Simulation summary

GGA-PBEsol predicts that KBe2BO3F2 in R32 (under an applied pressure of 10 GPa) (remark: doubtful) has a conduction-band effective mass of 3.55 m0.
rev-vdW-DF2 gives Cd2GaTaBi4 in Pmm2 an E_form of 0.45 eV per atom.
PBE+SOC gives NaCl-type rubidium bromide (under an applied pressure of 3 GPa) a volume of 36.5 Å³ per atom. Experimentally, RbBr (Fm-3m) at ambient pressure has a volume of 40.65 Å³/atom (diffraction).
DFT-LDA predicts that PbSiO3 (lead metasilicate) in Pm-3m has a K_0 of 236 GPa. In experiments on PbSiO3 (P2/c), the bulk modulus is 52 GPa (synchrotron X-ray diffraction in a diamond anvil cell with helium).